{"compound": "ordered W0.5Mo0.5Si2", "space_group": "C2/m, monoclinic", "method": "PET-OMAD-S (machine-learned potential)", "formation energy [eV/atom]": -0.5}
{"compound": "Ga3PAsSb", "space_group": "Cm", "method": "PBE+D3(BJ)", "remark": "doubtful: it includes the strain energy of another functional's geometry", "formation energy [eV/atom]": -0.2}
{"compound": "Ti3MoN2", "space_group": "Imm2", "method": "DFT-PBE", "formation energy [eV/atom]": -1.1}
{"compound": "In8Se4Te3S", "system": "freestanding sheet", "method": "DFT-PBE", "formation energy [eV/atom]": -0.5}
{"compound": "HgSnN2", "space_group": "R3m, rhombohedral", "method": "DFT-PBEsol", "formation energy [eV/atom]": 0.6}
{"compound": "ordered GaP0.75As0.25", "space_group": "Amm2, orthorhombic", "method": "DFT-r2SCAN", "remark": "doubtful: it includes the strain energy of another functional's geometry", "formation energy [eV/atom]": -0.5}
{"compound": "ordered Zr0.25Hf0.75N", "space_group": "C2/m, monoclinic", "method": "DFT-r2SCAN", "remark": "doubtful: it includes the strain energy of another functional's geometry", "formation energy [eV/atom]": -2.0}
{"compound": "GeSi2N4", "space_group": "P21/m, monoclinic", "method": "RPBE+D3", "remark": "doubtful: it includes the strain energy of another functional's geometry", "formation energy [eV/atom]": -0.7}
{"compound": "CdZn4Se5", "space_group": "R3m", "method": "DFT-PBEsol", "formation energy [eV/atom]": -0.6}
{"compound": "Cs2HgTe2", "space_group": "Pbam", "method": "DFT-PBEsol", "formation energy [eV/atom]": -0.8}
{"compound": "In2GaAlN4", "space_group": "Pm, monoclinic", "method": "DFT (LDA)", "remark": "doubtful: it includes the strain energy of another functional's geometry", "formation energy [eV/atom]": -0.9}
{"compound": "VSiC2", "space_group": "R3m", "method": "DFT-PBEsol", "formation energy [eV/atom]": 0.1}
{"compound": "Ge2SnSiO8", "space_group": "P1, triclinic", "method": "RPBE+D3", "remark": "doubtful: it includes the strain energy of another functional's geometry", "formation energy [eV/atom]": -1.7}
{"compound": "ferroelectric LiNbO3", "method": "DFT-PBEsol", "formation energy [eV/atom]": -2.6, "expt.": "formation enthalpy = -1342 kJ/mol (rhombohedral, powder, 298 K, oxide melt solution calorimetry with thermochemical cycle)"}
{"compound": "ScIn3O6", "space_group": "R3, rhombohedral", "method": "SevenNet-0+D3(BJ) (machine-learned potential)", "formation energy [eV/atom]": -2.2}
{"compound": "CoPtSi2", "space_group": "Pmc21", "method": "PET-OMat-S (machine-learned potential)", "formation energy [eV/atom]": -0.6}